Experimentally, unstrained Fe0.25Co0.25Ni0.25Pt0.25 (alloy, Fm-3m) has a saturation moment per atom of 1.456 μB (50 K, isothermal magnetization curve). SCAN predicts that FeCoPtNi (Pmmm) (+5.4% shear strain between [001] and [010]) has a net magnetic moment μ of 1.53 μ_B/atom. DFT-PBE gives VC (P-6m2) (+1% biaxial strain in the (0001) plane) a net magnetic moment μ of 0.30 μ_B/atom. DFT-r2SCAN gives MnFeCo3Ni3 (P4mm) a net magnetic moment μ of 1.66 μ_B/atom. PBEsol+U predicts that Ba₃Mn₄O₁₂Sr (P-3m1) (remark: not the ground state) has a net magnetic moment μ of 0.60 μ_B/atom.